Simulation summary

HfZr2 (space group P6/mmm) | r2SCAN | frequency of the lowest Γ-point optical mode (negative values denote imaginary frequencies): 105.9 1/cm
W2Al2S5O3 (space group P1) | r2SCAN | V/N: 16 Å3/atom
Cd3ZnSe4 (space group I-42m) | LDA | formation energy per atom: -0.6 eV atom⁻¹
LuCuSi (space group P63mc) | r2SCAN+SOC | V/N: 17 Å3/atom; vs observed: LuCuSi (P63/mmc): volume = 17.33 Å³/atom (diffraction)
GaAl2P3 (space group P3m1), -0.8% uniaxial strain along [0001] | PBEsol on HSE06 bands + spin-orbit coupling | directionally averaged electron mobility at room temperature: 440.5 cm² V⁻¹ s⁻¹ | electron mobility μe in the loading direction at room temperature: 406.8 cm² V⁻¹ s⁻¹ | average μe perpendicular to the stress direction at room temperature: 457.4 cm² V⁻¹ s⁻¹ | orientation-averaged mobility of holes at room temperature: 174.6 cm² V⁻¹ s⁻¹
BeCd2HgTe4 (space group I-42m) | LDA | transverse sound velocity vt of the polycrystalline aggregate: 1.723 km/s | ΘD (elastic): 185.4 K
ordered In0.2Ga0.8N (space group I-4m2) | evGW@r2SCAN | computed min. direct gap: 2.285 eV; vs observed: In0.2Ga0.8N (alloy, P63mc): band gap = 2.58 eV (film, 51 nm, band-edge photoluminescence peak)
VIr (space group P21/m) | HSEsol | density of states within about 0.2 eV of the Fermi energy: 0.682 states/eV per atom | average electron speed at the Fermi level: 4.356 10⁵ m/s